Calculated properties

r²SCAN+SOC predicts that C$_4$MoSi$_2$Ti (P3m1, no. 156) (at 12 GPa) has a volume of 11.1 Å3/atom. In the lab, Al0.5In0.5P (alloy, F-43m) shows a smallest direct gap of 2.61 eV (film, 6e+17 carriers per cm³, p-type cladding layer in laser structure, photoreflectance). ωB97X predicts that the indium aluminum phosphide InAlP$_2$ (P-4m2, no. 115) (+3% biaxial strain in the (001) plane, other dimensions held) has a theoretical band gap of 6.31 eV. PET-OMAD-S (machine-learned potential) predicts that wurtzite MgTe (P63mc) (remark: without LO-TO splitting) has a highest phonon wavenumber at q = 0 (without LO–TO splitting) of 259 cm-1. r²SCAN+rVV10 gives the cobalt platinum nickel silicide CoPt$_2$NiSi$_2$ (R3m, no. 160) (+0.75% biaxial strain in the (0001) plane) a N(E) within ~0.2 eV of E$_F$ of 0.322 states/eV per atom, a strain-induced change in total energy of 1.298 meV atom⁻¹ and an average of the two in-plane principal stresses (tension taken as positive) of 1.946 GPa. PET-OMat-S (machine-learned potential) gives LaAuAlSi2 (I4mm, tetragonal) a min. optical phonon freq. at Γ (imag. as negative) of 77.05 cm-1. r2SCAN gives the indium aluminum antimonide InAl$_3$Sb$_4$ (Pmm2, no. 25) (+0.8% uniaxial strain along [100]) (remark: without LO-TO splitting) a highest phonon wavenumber at q = 0 (without LO–TO splitting) of 328 cm-1. optB88-vdW predicts that Mg$_2$S$_3$Se$_2$Sn$_3$ (R-3m, no. 166) (remark: doubtful: the gap is so narrow that the bands may be inverted) has a hole effective mass m$_h$* harmonically averaged over directions of 0.185 mₑ. r2SCAN predicts that the lithium indium yttrium selenide Li$_2$InYSe$_4$ (P2/m, no. 10) has a hole effective mass m$_h$* harmonically averaged over directions of 0.578 mₑ. r2SCAN gives the gallium aluminum nitride GaAl$_3$N$_4$ (P-43m, no. 215) (+0.75% biaxial strain in the (111) plane) an a-axis lattice constant of 4.419 Å, a density ρ of 3.978 g/cm^3, an average nearest-neighbor distance of 1.901 Å, a shortest N–neighbor distance in the first coordination shell of 1.893 Å, a d$_{max}$ from N to its first coordination shell of 1.961 Å and a perpendicular strain ε$_⊥$ along the (111) normal of -0.273 %. SevenNet-0 (machine-learned potential) gives Ta2NbRu6Pt3 (C2/m) (at 6 GPa) a volume of 14.9 Å3/atom. PBEsol gives rock-salt CTi (-1.5% uniaxial strain along [001]) a c-axis resistivity–mean free path product of 23.98 10⁻¹⁶ Ω m², a strain-induced change in total energy of 3.629 meV atom⁻¹, an applied uniaxial stress (σ > 0 for tension) of -8.165 GPa and a mean carrier speed at the Fermi energy of 5.607 10⁵ m/s. As measured, Cu2S4SnZn (I-4) has a highest zone-centre phonon of 352 cm⁻¹ (single crystal, polarised Raman scattering). PET-OMAD-S (machine-learned potential) predicts that kesterite Cu$_2$S$_4$SnZn (remark: without LO-TO splitting) has a highest phonon wavenumber at q = 0 (without LO–TO splitting) of 334 cm-1.